MoIrCo₆ (space group No. 123)
functional: GGA-PBEsol
remark: doubtful
magnetic moment: 0.57 μB/atom

CrS (space group No. 194), (0001) biaxial strain, ε_∥ = +2.4%, ε_⊥ = 0
functional: HSE
magnetic moment: 0.00 μB/atom

CsCl-type MnPd, under biaxial strain of +1.2% in the (001) plane
functional: OFR2
remark: not the ground state
magnetic moment: 2.22 μB/atom

VAu3 (space group Pm-3m), on the lattice of VPt3
functional: HSE
magnetic moment: 0.85 μB/atom

Fe14CoNi (space group I4/mmm)
functional: r²SCAN
magnetic moment: 2.44 μB/atom

CoPt₃ (space group No. 129)
functional: r²SCAN
magnetic moment: 0.75 μB/atom
measured: Co0.25Pt0.75 (Pm-3m): saturation moment per atom 0.7 μB

MnPt₉Au₂ (space group No. 123), (100) biaxial strain, ε_∥ = +1.5%, ε_⊥ = 0
functional: r2SCAN+SOC
magnetic moment: 0.40 μB/atom

MnGaAl₃ (space group No. 74), (001) biaxial strain, ε_∥ = +1.5%, ε_⊥ = 0
functional: GGA-PBEsol
magnetic moment: 0.13 μB/atom

HfCo₇ (space group No. 187)
functional: r²SCAN
magnetic moment: 1.23 μB/atom
measured: HfCo7 (hexagonal): saturation moment per atom 0.997 μB

Sr₂NiTaO₆ (space group No. 225), collinear AFM, moments changing sign from one (111) plane to the next
functional: r²SCAN
magnetic moment: 0.00 μB/atom

RbFeI₃ (space group No. 194), AFM ↑↓↑↓
functional: HSE12s
magnetic moment: 0.00 μB/atom

SrIrRhO₆ (space group No. 162)
functional: TASK
magnetic moment: 0.23 μB/atom

TiAg (space group No. 221)
functional: rev-vdW-DF2
magnetic moment: 0.48 μB/atom

Co₂Cu₃In₅ (space group No. 156), external pressure of 4 GPa
functional: GGA-PBEsol
magnetic moment: 0.16 μB/atom

Na₂ScRuO₆ (space group No. 123), P4/mmm-ordered, unlike-pair fraction 33%
functional: r²SCAN
remark: doubtful
magnetic moment: 0.07 μB/atom

C38-type MnAlGe, (001) biaxial strain, ε_∥ = -2.25%, ε_⊥ = 0
functional: r²SCAN
magnetic moment: 0.70 μB/atom
measured: unstrained MnAlGe (Cu2Sb type, P4/nmm): saturation moment per atom 0.567 μB

CeCoNiBi2 (space group P4/nmm)
functional: r²SCAN
remark: doubtful
magnetic moment: 0.05 μB/atom

CrC2 (space group P6/mmm), on the lattice of CrB2
functional: r²SCAN
magnetic moment: 0.85 μB/atom

CePd2Al3In5 (space group Cm), -1.5% biaxial strain in the (100) plane
functional: r²SCAN
magnetic moment: 0.10 μB/atom

CrMg₆ (space group No. 225)
functional: r2SCAN+SOC
remark: not the ground state
magnetic moment: 0.52 μB/atom

LiVPO₅ (space group No. 12)
functional: r²SCAN
magnetic moment: 0.12 μB/atom

SmScP₂ (space group No. 166), at the lattice parameters of LaScP₂
functional: r²SCAN
magnetic moment: 1.29 μB/atom

Ba2PtNiO6 (space group R-3), on the lattice of Sr2PtNiO6
functional: r²SCAN
remark: doubtful
magnetic moment: 0.14 μB/atom

TiMnFe4 (space group F-43m)
functional: vdW-DF2
remark: doubtful
magnetic moment: 1.65 μB/atom